DFT results

Compound, Space group, Case, Theory, Remark, Result, experimental value
orthorhombic TaCu3As2I2, "Cmm2, #35", -, DFT (PBEsol), -, cell volume per atom 24.1 Å^3/atom, -
rhombohedral AgNaBrI, "R3m, #160", -, PBE0@PBE, -, computed min. direct gap 3.813 eV, -
HfSnSe4, P2/m, -, DFT-LDA, -, "near-Fermi-level density of states (DOS, window half-width ≈ 0.2 eV) 0.251 states/eV per atom", -
tetragonal TiMnLa2O6, "P4/mmm, #123", -, CHGNet 0.3.0 (machine-learned potential), -, cell volume per atom 12.6 Å^3/atom, -
BaCaNb2O6, P4/mmm, -, DFT (PBEsol), -, cell volume per atom 13.1 Å^3/atom, -
tetragonal TiSe2, "P42/nmc, #137", at 8 gigapascals, DFT-LDA, -, lowest Γ-point phonon frequency excluding acoustic modes (imaginary reported as negative) -61.53 1/cm, -
ScMnCo, Amm2, +2% biaxial strain in the (100) plane, r²SCAN+rVV10, -, magnetic moment per atom 1.10 μ_B/atom, -
rhombohedral HfSSe, "R3m, #160", -1.2% [1-100] uniaxial strain, r²SCAN+D3(BJ), -, "strain energy 1.450 meV per atom; σ (uniaxial, tension positive) -1.574 GPa", -
CsCl-type ThSb, -, -, DFT (PBEsol), without LO-TO splitting, ω_max(Γ) 123 1/cm, -
monoclinic Ga2In4P3As3, "Cm, #8", -1% [001] uniaxial strain, DFT (PBEsol), doubtful: the gap is so narrow that the bands may be inverted, hole effective mass (harmonic mean over directions) 0.062 m0, -
MgCu2-type Ni2Sc, -, -, DFT-LDA, -, "near-Fermi-level density of states (DOS, window half-width ≈ 0.2 eV) 0.697 states/eV per atom", -
cubic Zn3Li2Te4, "P-43m, #215", "(111) in-plane biaxial strain of +1.6%, no out-of-plane cell relaxation", DFT (PBEsol), -, ⟨d_NN⟩ 2.687 Å; smallest first-neighbour distance of tellurium 2.685 Å; longest Te–neighbour distance in the first coordination sphere 2.703 Å, -
tetragonal TiZr3Hf3N7, "I4mm, #107", -, PET-MAD-S 1.6 (machine-learned potential), -, isotropic shear modulus μ (Hill approximation) 132.4 GPa; Young's modulus (Voigt–Reuss–Hill average) 331.7 GPa; stiffness matrix element C11 392.9 GPa; stiffness matrix element C12 200.8 GPa; stiffness matrix element C13 81.89 GPa; stiffness matrix element C33 491.8 GPa, -
tetragonal RuNb, "P4/mmm, #123", -, PBE+SOC, -, cell volume per atom 16.1 Å^3/atom, volume = 15.88 Å³/atom (diffraction)
rhombohedral Ta2LiNaO6, "R3, #146", -, DFT (PBEsol), -, computed min. direct gap 3.340 eV, -
tetragonal Hf2CaSrO6, "I-42m, #121", -, MACE-MPA-0 (machine-learned potential), -, cell volume per atom 13.5 Å^3/atom, -